r2SCAN gives NdIr4B4 (space group P42/n) a volume of 12.9 Å3/atom. As measured, it has a volume of 12.81 Å³/atom (diffraction).

r2SCAN predicts that Na15MgRh8F48 (space group P312) has a volume of 13.0 Å3/atom.

r2SCAN gives Ni3ZnGaAl (space group P4mm) a volume of 11.8 Å3/atom.

r2SCAN gives K8Zn4Ge4O15(O2) (space group P21) a volume of 15.2 Å3/atom.

r2SCANh gives SrHfN2 (space group P4/nmm) a volume of 16.6 Å3/atom.

r2SCAN predicts that TiNiAl (space group Imma) has a volume of 13.8 Å3/atom.

r2SCAN predicts that Cs11Sb3O12(O2) (space group P1) (treated as non-magnetic) has a volume of 27.3 Å3/atom.

r2SCAN+rVV10 gives BaZn4S5 (space group P213) a volume of 21.8 Å3/atom.